Computed values

Q: What does PET-OMat-S (machine-learned potential) give for a neutral W vacancy (site 2 of 2) in TaW2MoSe8 (space group Pmm2) (24-atom cell, from the pure elements) (remark: doubtful: it includes the strain energy of another functional's geometry)?
A: The defect formation energy is 4.34 eV.

Q: What does DFT-LDA give for orthorhombic WCrSi4(100) (space group Cmmm, #65) (6.6 Å film) (remark: doubtful)?
A: The mean distance to the nearest neighbour is 2.455 Å, the distance between the film's outermost nuclei is 4.592 Å and the shortest distance between two atoms is 2.391 Å.

Q: What does SevenNet-l3i5 (machine-learned potential) give for a neutral O vacancy (site 3 of 4) in BiAsO4 (space group P21/c) (24-atom cell, from the pure elements)?
A: The defect formation energy is 1.41 eV.

Q: What does DFT (r2SCAN) give for a Rb substitutional on Ba in double perovskite Ba2MnMoO6 (25% Rb)?
A: The density of states within about 0.4 eV of the Fermi level is 0.106 states/eV per atom, the net spin moment of the cell is 9 μB and the largest spin moment on one atom is 4.106 μB.

Q: What does DFT-LDA give for a sheet of As2Se3 (arsenic(III) selenide)?
A: The calculated band gap is 1.47 eV.

Q: What does DFT-LDA give for rhombohedral ScSbSe2Te (space group R3m, #160)?
A: The elastic constant C13 is 24.32 GPa, the elastic constant C33 is 63.63 GPa, the elastic constant C44 is 28.76 GPa and the Poisson's ratio (Hill average) is 0.238.

Q: What does SevenNet-l3i5+D3(BJ) (machine-learned potential) give for karrooite (MgTi2O5) (space group Cmcm)?
A: The volume is 11.5 Å³/atom.
Experiment gives MgTi2O5 (Cmcm) a volume of 11.37 Å³/atom (diffraction).

Task: estimate the DFT (PBEsol) result for monoclinic Al2B2As3Sb (space group Cm, #8).
Answer: lattice constant a 12.52 Å, lattice constant b 3.666 Å, lattice constant c 6.732 Å, density 4.600 g/cm³, mean distance to the nearest neighbour 2.206 Å and β of the conventional cell 99.60 °

Q: What does TPSS give for a (100) film of ZrO2 (about 10 Å thick)?
A: The calculated band gap is 3.83 eV.

Task: estimate the DFT (r2SCAN) result for an O substitutional on N in rhombohedral HfZrCN (space group R3m, #160) (14.3% O).
Answer: density of states within about 0.4 eV of the Fermi level 0.230 states/eV per atom

Q: What does DFT (PBEsol) give for monoclinic ordered Sn0.5Ge0.25Si0.25O2 (space group P2/m, #10)?
A: The mean distance from Ge to its 6 nearest neighbours is 1.917 Å and the mean distance from Sn to its 6 nearest neighbours is 2.040 Å.

Task: estimate the DFT (r2SCAN) result for rhombohedral Li2Sr6SbAsO12 (space group R-3, #148) (remark: doubtful: it includes the strain energy of another functional's geometry).
Answer: energy of formation -2.63 eV/atom

Q: What does DFT (PBE) give for trigonal ordered Si0.25Ge0.75 (space group P3m1, #156)?
A: The volume is 23.0 Å³/atom.

Q: What does AM05 give for cubic SrPbRuFeO6 (space group F-43m, #216)?
A: The density of states within about 0.4 eV of the Fermi level is 0.519 states/eV per atom, the spin polarisation near the Fermi level is 31.25 % and the largest spin moment on one atom is 3.670 μB.

Task: estimate the HSE06@PBE result for monoclinic ordered Ge0.5Si0.5O2(100) (space group P21, #4) (13.2 Å film).
Answer: calculated smallest direct gap 3.198 eV

Task: estimate the DFT (r2SCAN) result for orthorhombic ordered Al0.75Ga0.25Te0.75Se0.25 (space group Immm, #71).
Answer: energy of formation -0.28 eV/atom

Task: estimate the revPBE+D3(BJ) result for β-cristobalite silicon dioxide(110) (space group I-42d, #122) (10.7 Å film) (remark: doubtful: it includes the strain energy of another functional's geometry).
Answer: surface energy 1.94 J/m2
When SiO2 (amorphous) is measured, the mean surface energy is 0.26 J/m² (siloxane (Si-O-Si) surface).

Task: estimate the DFT (r2SCAN) result for hexagonal VNbC2(11-20) (space group P-6m2, #187) (6.1 Å film) (remark: doubtful: it includes the strain energy of another functional's geometry).
Answer: surface energy 3.02 J/m2

Q: What does DFT-LDA give for a sheet of tetragonal SnF4 (tin tetrafluoride) (space group I4/mmm, #139) (1 layer)?
A: The electron affinity is 6.88 eV.

Task: estimate the PBE+D3 result for the (11-20) surface of CdHgTe2 (space group P3m1) (6.9 Å film).
Answer: ionization energy 5.23 eV

Task: estimate the PBE+D3(BJ) result for monoclinic NbOI2 (niobium oxide diiodide) (space group C2, #5).
Answer: volume 26.6 Å³/atom

Task: estimate the DFT (PBEsol) result for tetragonal K2Na4MnCl8 (space group I4/mmm, #139).
Answer: volume 26.3 Å³/atom

Task: estimate the r2SCAN+D3(BJ) result for a sheet of orthorhombic SnO (stannous oxide) (space group Pmn21, #31) (1 layer).
Answer: mean distance to the nearest neighbour 2.118 Å, height between the outermost atoms 2.644 Å, lattice constant a 3.332 Å and lattice constant b 4.011 Å

Task: estimate the WC result for tetragonal ordered KBr0.5I0.5(110) (space group P4/mmm, #123) (5.9 Å film).
Answer: electron affinity 1.22 eV

Q: What does HSE06@PBE give for a sheet of BiSb3Se2Te4 (space group Pm) (2 layers)?
A: The calculated band gap is 0.64 eV.

Task: estimate the DFT (PBE) result for orthorhombic ordered Zn0.75Cd0.25Te0.5Se0.5 (space group Fmm2, #42) (remark: doubtful).
Answer: static permittivity 12.7

Q: What does SevenNet-l3i5 (machine-learned potential) give for a neutral O vacancy (site 3 of 6) in orthorhombic ordered Hf0.75Zr0.25O2 (space group Pmm2, #25) (24-atom cell, from the pure elements)?
A: The defect formation energy is 6.16 eV.

Q: What does B3LYP give for the (11-20) surface of LiCuS (space group P63/mmc) (9.7 Å film)?
A: The ionization energy is 6.49 eV.

Q: What does optB86b-vdW give for a sheet of monoclinic MoReS4 (space group Cm, #8) (2 layers)?
A: The density of states within about 0.2 eV of the Fermi level is 0.465 states/eV per atom.

Q: What does DFT (r2SCAN) give for trigonal ordered Zn0.125Cd0.875Te (space group P3m1, #156) (remark: doubtful: it includes the strain energy of another functional's geometry)?
A: The energy of mixing from CdTe and ZnTe in the P63mc structure is 4.716 meV/atom.

Q: What does DFT-LDA give for monoclinic Hf4Zr2C3N3 (space group C2/m, #12)?
A: The density of states within about 0.4 eV of the Fermi level is 0.277 states/eV per atom and the energy of mixing from Zr2CN and Hf2CN in the C2/m structure is 0.352 meV/atom.

Task: estimate the PBE0@PBE result for zincblende gallium(III) phosphide(110) (space group F-43m, #216) (13.5 Å film).
Answer: ionization energy 6.08 eV
In experiments on it, the ionisation energy is 5.95 eV ((110) face).